DFT results

When unstrained As2Te3 (C2/m) is measured, the volume is 28.25 Å³/atom (diffraction). With DFT (LDA), we obtain for β-arsenic telluride [R3̄m] (under biaxial strain of -0.8% in the (0001) plane) a volume of 26.4 Å³/atom.

Calculations on ScGaAl2N4 [P3m1] (+0.5% uniaxial strain along [0001]) with r²SCAN+D3(BJ)-ATM yield an energy relative to the unstrained cell of 0.240 meV/atom and a uniaxial stress, positive in tension of 1.342 GPa.

In the lab, Ba2GeS4 (orthorhombic, Pnma) shows a density of 4.15 g/cm³. With DFT-r2SCAN, we obtain for orthorhombic Ba₂GeS₄ [Ama2] a density of 3.852 g/cm³, a mean distance to the nearest neighbour of 2.452 Å, a lattice constant a of 10.25 Å, a lattice constant b of 10.71 Å, a lattice constant c of 7.471 Å and a mean distance from the Ge site to its 4 nearest neighbours of 2.230 Å.

With GAM, we obtain for rhombohedral Li₂KAsBr₆ [R3̄] a mean electronic relative permittivity of 3.579, a long-wavelength refractive index (mean over directions) of 1.892 and a birefringence (extraordinary less ordinary index) of -0.259.